Computed values

crystal & symmetry & system & observed & method & remark & result \\
\hline
TiSnS2Se2 & P-6m2 & external pressure of 6 GPa & - & PBE & - & electronic density of states at the Fermi level N(E_F) 0.365 states/eV per atom \\
silicon & C2/m & +1.6% (001) biaxial strain & unstrained Si (Fd-3m): volume 20.02 Å³/atom (300 K, diffraction) & PET-OMat-S (machine-learned potential) & - & atomic volume 22 A^3/atom \\
LiAg3 & P63/mmc & +3% (0001) biaxial strain & - & PBE & - & atomic volume 18 A^3/atom \\
TiSnSi2O8 & C2 & - & - & MACE-MPA-0+D3(BJ) (machine-learned potential) & without LO-TO splitting & highest Γ-point phonon frequency 1026 1/cm \\
lonsdaleite germanium & - & [11-20] axis strained uniaxially by -1% & unstrained Ge (4-layer polytype, P63/mmc): highest zone-centre phonon 299 cm⁻¹ (powder, Raman) & revPBE & without LO-TO splitting & highest Γ-point phonon frequency 279 1/cm \\
lead zirconate & Amm2 & [010] axis strained uniaxially by -0.75% & PbZrO3 (Amm2): a = 4.134, b = 5.89, c = 5.897 Å (diffraction, on the paper's own axes); unstrained PbZrO3 (Pbam): density 8.3 g/cm³ & PBEsol & - & unit-cell parameter a 4.126 Å; b 5.820 Å; cell length c 6.015 Å; crystal density 7.966 g/cm3; average nearest-neighbor distance 2.097 Å; smallest first-neighbour distance of lead 2.360 Å \\
β-tin selenide & Cmcm & [100] axis strained uniaxially by -3% & unstrained SnSe (Pnma): smallest direct gap 1.3 eV & LDA (VWN) & doubtful: the gap is so narrow that the bands may be crossed or inverted & calculated lowest direct band-gap energy E_dir 0.253 eV \\
CoSnH3 & Cmcm & - & - & LDA & - & ΔE_f 0.1 eV atom⁻¹ \\
FeNiB2 & Imma & - & - & PBEsol & - & crystal density 7.290 g/cm3; average nearest-neighbor distance 1.934 Å \\
MnCoPI & P3m1 & - & - & PBE & - & crystal density 5.841 g/cm3; average nearest-neighbor distance 2.396 Å; unit-cell parameter a 3.616 Å; cell length c 6.821 Å; average Co-site bond length (4 nearest neighbors) 2.247 Å \\
ordered Hf0.5Ti0.5C & R-3m & - & - & LAK & - & average DOS within approximately ±0.2 eV of the Fermi level 0.117 states/eV per atom \\
nickel & - & starting from orthorhombic Fmmm & transverse speed of sound 2.96 km/s (293 K, isotropic solid), Debye temperature 450 K (fcc) & PBE & - & shear sound speed (polycrystalline) 3.250 km/s; Debye characteristic temperature from elastic data 487.1 K \\
Fe2SSe & P21/m & - & - & LDA & doubtful: it includes the strain energy of another functional's geometry & ΔE_f -0.2 eV atom⁻¹ \\
ordered Cd0.5Zn0.5S0.5Se0.5 & Pmc21 & [010] axis strained uniaxially by +1.2% & - & Stillinger-Weber (force field) & - & atomic volume 24 A^3/atom \\
MnI2 & - & sheet, on the lattice of MgI2 & - & PBE & - & CBM depth below vacuum 4.0 eV \\
CoAgCuAl & I-4m2 & +2% biaxial (001) strain at constant perpendicular cell length & - & PBE & - & magnetic moment 0.0 μB/atom \\
Ru4PtCu4Al3 & Cm & +1% (001) biaxial strain & - & PBE & - & average DOS within approximately ±0.4 eV of the Fermi level 0.824 states/eV per atom; DOS spin polarization near E_F -2.65 %; largest on-site spin moment 0.267 μB; ΔE vs. the undeformed cell 1.955 meV/atom; avg. in-plane stress (+ = tension) 2.192 GPa \\
Sc3Al2BN6 & Cm & - & - & PET-OMAD-S (machine-learned potential) & - & ΔE_f -1.4 eV atom⁻¹ \\
lead scandium tantalate & P4/mmm & external pressure of 8 GPa & - & r²SCAN & - & calculated bandgap energy 2.3 eV \\
KHAs2O6 & P21/c & - & volume 13.29 Å³/atom (293 K, diffraction) & PET-OMat-S (machine-learned potential) & - & atomic volume 14 A^3/atom \\
Fe & Fm-3m & - & - & PBEsol & doubtful & average DOS within approximately ±0.2 eV of the Fermi level 1.630 states/eV per atom; average electron speed at the Fermi level 3.737 10⁵ m/s \\
Nb3CN2 & P-3m1 & - & - & MACE-MPA-0 (machine-learned potential) & - & B_0 321 GPa \\
ordered WSe1.5Te0.5 & P21/m & - & - & PBE+D3(BJ) & - & calculated lowest direct band-gap energy E_dir 0.990 eV \\
Zr3Se4Te2 & - & ultrathin sheet, lattice fixed to that of Pt3Se4Te2 & - & RPBE+SOC & - & calculated bandgap energy 0.0 eV \\